Simulation summary

Hg5MgSe4Te2 (P3m1) (under biaxial strain of +2% in the (0001) plane, other dimensions fixed) was studied in LDA, where its calculated band gap equals 0.00 eV.

Within HSE06, Nb2Ta3VC3 (P3m1) is found to have a calculated band gap of 0.00 eV.

Within r2SCAN, Al2SrS4 (I422) (ε_biax = -1.6% in the (110) plane) is found to have a calculated band gap of 4.32 eV.

Within r2SCANh+SOC, Ag8SF6 (R-3) (+1% biaxial strain in the (10-10) plane) is found to have a calculated band gap of 0.97 eV.

Cu2ZnGeSe2Te2 (Fmm2) (on the lattice of Cu2CdGeSe2Te2) was studied in PBEsol, where its calculated band gap equals 0.00 eV.

Within sX-LDA, ordered In0.5Ga0.375Al0.125As (P-4m2) is found to have a calculated band gap of 0.53 eV.

Within PBEsol, SnV5 (Cmmm) is found to have a calculated band gap of 0.00 eV.

Cu2ScMg (P6_3/mmc) was studied in HISS, where its calculated band gap equals 0.00 eV.

Within DD-r2SCANH, AlVO4 (Cmcm) is found to have a calculated band gap of 5.89 eV.

Mg2Cd3Se5 (Cm) was studied in RS-DDH, where its calculated band gap equals 2.36 eV.

InGaAl2Sb4 (Cm) was studied in mBEEF, where its calculated band gap equals 0.69 eV.

Within r2SCAN0, ordered RbAuSe0.5Te0.25S0.25 (Imm2) (4 GPa) is found to have a calculated band gap of 3.41 eV.

Cs4AuHCl2 (P2/m) (+1.5% uniaxial strain along [010], other dimensions held) was studied in HSE06, where its calculated band gap equals 3.25 eV.

TiIrRhPt (Pmmm) (+3% uniaxial strain along [100]) was studied in SCAN, where its calculated band gap equals 0.00 eV.

As measured, unstrained WS2 (2H, P63/mmc) has a band gap of 1.35 eV (bulk). 2H-WS2 (ε_biax = +2% in the (0001) plane) was studied in DD-r2SCANH, where its calculated band gap equals 1.21 eV.

Within HSE12s, Al3CuPd2 (P4/mmm) is found to have a calculated band gap of 0.00 eV.

In the lab, unstrained YCuO2 (phase not stated) shows an optical gap of 3.5 eV. Within GW (G0W0 from r2SCAN), 2H-YCuO2 (P63/mmc) (-0.5% biaxial strain in the (0001) plane) is found to have a calculated band gap of 3.65 eV.

Within r2SCAN, TlCaSeCl (R3m) is found to have a calculated band gap of 2.77 eV.

Experiment gives GaAs0.5P0.5 (alloy, F-43m) a band gap of 2.0 eV (300 K). CuPt-ordered GaAs0.5P0.5 was studied in HSE06, where its calculated band gap equals 1.86 eV.

ZnCa4O5 (I4) (applied [001]–[110] shear of +1.8%) was studied in r2SCAN+rVV10, where its calculated band gap equals 3.80 eV.

Within PBEsol, Ba2AuO2I (R-3m) is found to have a calculated band gap of 2.14 eV.

Measurements on unstrained NiTi (austenite, Pm-3m) find a band gap of 0 eV (metallic, no gap). NiTi (Pnma) (lattice fixed to that of TiIr) was studied in PBEsol, where its calculated band gap equals 0.00 eV.

Within DD-RSH-CAM, Rb2GeF2Cl4 (I4/mmm) (lattice fixed to that of Cs2GeF2Cl4) is found to have a calculated band gap of 7.41 eV.

Within PBEsol+DMFT, Sr2Fe2OS2Cl2 (I4/mmm) is found to have a calculated band gap of 2.31 eV.

Within r2SCAN, ordered Mg0.5Zn0.5S (R3m) (ε_biax = -4.5% in the (0001) plane) is found to have a calculated band gap of 3.12 eV.

When unstrained InN (zincblende, F-43m) is measured, the band gap is 0.61 eV (direct). Within LDA, InN (F-43m) (+2.4% uniaxial strain along [111], other dimensions held) is found to have a calculated band gap of 0.00 eV.

NbW2MoSi8 (Cmmm) was studied in PBEsol, where its calculated band gap equals 0.00 eV.

Tl2HSBr (P4mm) was studied in HSE06, where its calculated band gap equals 2.00 eV.

Within r2SCAN, Cu2Hf (P6/mmm) is found to have a calculated band gap of 0.00 eV.

Within HSEsol+SOC, CaSF (C2/m) (lattice fixed to that of BaSF) is found to have a calculated band gap of 2.67 eV.

Within GLLB-SC, RhAgCaH6 (F-43m) ([001] axis strained uniaxially by -0.75%) is found to have a calculated band gap of 4.03 eV.

Experiment gives TiSr2O4 (I4/mmm) a band gap of 3.52 eV (powder, 295 K, diffuse reflectance). Ruddlesden-Popper TiSr2O4 was studied in mBEEF, where its calculated band gap equals 2.48 eV.